Calculated properties

UPb [I4<sub>1</sub>/amd] by LDA (VWN) => density of states within about 0.2 eV of the Fermi energy 2.510 states/eV per atom, Fermi-surface average of v<sub>F</sub> 1.474 10⁵ m/s, spin polarisation near the Fermi level 65.49 %, maximum atom-resolved spin moment 2.273 Bohr magnetons
SrNbPO<sub>2</sub> [P4/mmm] by MACE-MPA-0 (machine-learned potential) (remark: without LO-TO splitting) => maximum zone-center phonon frequency (no LO-TO splitting) 308 cm-1
D023 MnPd3 [I4/mmm] by GGA-PBEsol => density of states within about 0.2 eV of the Fermi energy 0.944 states/eV per atom, spin polarisation near the Fermi level 1.41 %, maximum atom-resolved spin moment 3.859 Bohr magnetons [measured: ordered moment 4.1 μB (long-period Cu3Au-type superlattice, powder, for Mn, neutron diffraction)]
Ga<sub>2</sub>AlPSe<sub>3</sub> [Cm] by r²SCAN => harmonic average of the effective mass of holes over crystal directions 0.857 m0
Sc<sub>3</sub>Se<sub>2</sub>S<sub>2</sub> [C2/m] by r²SCAN => density 3.791 g/cm^3, mean NN distance 2.609 Å, a 13.95 Å, b-axis length 3.796 Å, cell length c 6.574 Å, conventional unit cell angle β 116.1 degrees
FePSe [Immm] by r²SCAN => density of states within about 0.2 eV of the Fermi energy 0.592 states/eV per atom, spin polarisation near the Fermi level -11.15 %, maximum atom-resolved spin moment 1.959 Bohr magnetons
ordered In<sub>0.625</sub>Al<sub>0.375</sub>P<sub>0.5</sub>Sb<sub>0.5</sub> [R3m], +0.8% (0001) biaxial strain by HSEsol => theoretical bandgap 0.23 eV
TiCo<sub>2</sub>IrSi<sub>5</sub> [P3m1], +1% (0001) biaxial strain by optB88-vdW => atomic volume 14.5 Å^3/atom
ordered In<sub>0.5</sub>Al<sub>0.5</sub>Se [I-42d], 2 GPa by GGA-PBEsol => CBM effective mass 0.28 m0
BaLu<sub>2</sub>PdO<sub>5</sub> [P4/mbm] by r²SCAN => atomic volume 13.4 Å^3/atom
LaAg5Te4 [C2/m] by PET-OMAD-S (machine-learned potential) (remark: without LO-TO splitting) => maximum zone-center phonon frequency (no LO-TO splitting) 152 cm-1
Sr<sub>2</sub>Ni<sub>6</sub>Sn [C2/m] by HSE03 => theoretical bandgap 0.00 eV
Mn3Pt4Ni [Cmmm], +1.2% uniaxial strain along [100] by GGA-PBEsol => longest Mn–neighbour distance in the first coordination sphere 2.716 Å, average transverse strain -0.390 %
ErNiSb [F-43m], using the ErNiBi cell parameters by GGA-PBEsol => magnetic moment per atom 0.94 μB/atom
Zr<sub>5</sub>Ru<sub>4</sub>In [P4/mmm], -1.2% [100] uniaxial strain by GGA-PBEsol (remark: doubtful) => density of states within about 0.2 eV of the Fermi energy 0.378 states/eV per atom
Ti4AlSn [P-6m2] by r²SCAN => reflectance R at λ = 589 nm 53.78 %, optical constant n at 589 nm 3.414, extinction coefficient at 589 nm 3.172, optical constant n at 193 nm 2.128, extinction coefficient at 193 nm 2.207
ordered Cd<sub>0.5</sub>Zn<sub>0.5</sub>GeO<sub>2</sub> [Imm2] by r2SCAN+rVV10 => enthalpy of formation -1.14 eV atom⁻¹
B3 TiN by GGA-PBEsol => atomic volume 11.8 Å^3/atom [measured: TiN (Fm-3m): volume 9.51 Å³/atom (diffraction)]
Ti<sub>5</sub>Al<sub>11</sub> [P4mm], +1.2% [110] uniaxial strain by r²SCAN => density of states within about 0.4 eV of the Fermi energy 0.440 states/eV per atom, E(ε) − E(0) 1.426 meV per atom, uniaxial stress (tension positive) 2.558 GPa
W<sub>2</sub>NiPt [Pmmm] by HSE => theoretical bandgap 0.00 eV
CdBiAsO<sub>5</sub> [P-1], +3% (001) biaxial strain by MACE-MPA-0 (machine-learned potential) => atomic volume 16.1 Å^3/atom
chalcopyrite CdSiAs<sub>2</sub> by MACE-MPA-0 (machine-learned potential) => atomic volume 24.8 Å^3/atom
full-Heusler ZrCo2Ga [Fm-3m], -2% biaxial strain in the (001) plane by rMS-RPBEl => atomic volume 13.5 Å^3/atom
Fe7Pd [I4/mmm] by r2SCAN+rVV10 => magnetic moment per atom 2.47 μB/atom